DFT results

Formula & Symmetry & System & Functional & Remark & Theoretical band gap [eV] & observed \\
\hline
NaMgBO$_{3}$ & P$\bar{1}$, triclinic & - & DFT-HSE06 & - & 5.91 & - \\
MgHgS$_{2}$ & R$\bar{3}$m, rhombohedral & at 6 GPa & WC & - & 1.09 & - \\
Fe$_{5}$Ga & Cmmm, orthorhombic & -0.8% biaxial strain in the (001) plane & PBEsol+DMFT & - & 0.00 & - \\
In$_{4}$AuSbAs$_{4}$ & Imm2, orthorhombic & - & DFT-PBEsol & - & 0.00 & - \\
CaBi$_{2}$O$_{6}$ & P$\bar{3}$1m, trigonal & +1% biaxial strain in the (0001) plane & DFT-r2SCAN & - & 1.43 & - \\
Cu$_{2}$Ga$_{2}$Se$_{3}$S & C2, monoclinic & - & DFT (LDA) & - & 0.27 & CuGaS0.5Se1.5 (alloy, I-42d): band gap = 1.87 eV (experimental value quoted from Samanta) \\
Sr$_{3}$Al$_{2}$As$_{4}$ & C2/c, monoclinic & +1.5% biaxial strain in the (100) plane & DFT-HSE06 & - & 1.87 & - \\
Cd$_{4}$Se$_{3}$O & P$\bar{4}$3m, cubic & - & DFT-HSE06 & - & 0.80 & - \\
SrAlGaS$_{2}$Se$_{2}$ & Ama2, orthorhombic & - & CAM-B3LYP & - & 6.93 & - \\
rhombohedral lanthanum orthoferrite & R$\bar{3}$c, rhombohedral & +2.4% biaxial strain in the (0001) plane & vdW-DF-C09 & - & 0.00 & - \\
InB$_{3}$P$_{4}$ & Cm, monoclinic & - & HISS & doubtful & 0.79 & - \\
L10 PtPd & - & - & PBEsol+DMFT & - & 0.00 & - \\